First-principles data

Within PBE0, MgF2 (Pa-3, #205) is found to have a calculated band-gap energy of 9.77 eV. Experiment gives MgF2 (P42/mnm) a band gap of 12.4 eV (reflectance). Within MACE-MPA-0 (machine-learned potential), In2Al4Sb3As3 (Cm) is found to have a lowest Γ-point phonon frequency excluding acoustic modes (imaginary reported as negative) of 38.29 1/cm. cubic perovskite TiMgO3 was studied in DFT (PBEsol), where its bulk modulus B equals 193 GPa. Experiment gives TiMgO3 (R-3) a bulk modulus of 161 GPa (single crystal, high-pressure single-crystal X-ray diffraction). CuPt-ordered In0.5Ga0.5Sb (ε = +2.4% along [0001], all other strain components zero) was studied in DFT (PBE), where its strain-induced change in total energy equals 4.550 meV/atom and its stress along the uniaxial loading direction (positive for tension) equals 1.853 GPa. TlCoEu (Pnma, #62) was studied in PBE+U, where its ΔEf equals 0.11 eV atom⁻¹. Within DFT (LDA), ordered Mg0.5Zn0.5O (R-3m, #166) is found to have a calculated band-gap energy of 2.60 eV. When Mg0.5Zn0.5O (alloy, P63mc) is measured, the band gap is 4.5 eV (film). Within MACE-MPA-0 (machine-learned potential), TiNb3Ru8 (P-4m2) (remark: without LO-TO splitting) is found to have a highest-frequency Γ mode without LO–TO splitting of 288 1/cm. NiPd (P-6m2) was studied in revPBE, where its volume equals 13.7 Å³/atom. NiCdAg3Se4 (P-43m, #215) ((001)-layered antiferromagnetic order) was studied in DFT (PBEsol), where its magnetization M equals 0.00 Bohr magnetons per atom. Within DFT (r2SCAN), Sn6Cu5Au (P-3m1, #164) (-0.75% axial strain in the [0001] direction) is found to have a density of states within about 0.4 eV of the Fermi energy of 0.306 states/eV per atom, a strain-induced change in total energy of 0.540 meV/atom and a stress along the uniaxial loading direction (positive for tension) of -1.050 GPa. AlIn3P3As (P3m1, #156) (ε = +1.5% along [0001], all other strain components zero) was studied in hybrid DFT (HSE06), where its calculated band-gap energy equals 1.23 eV. Within HSE06@PBE, a free-standing 2D crystal of PtSnS4 (ε_biax = +2% in plane) is found to have a calculated smallest valence-to-conduction band gap at the same k-point of 2.530 eV.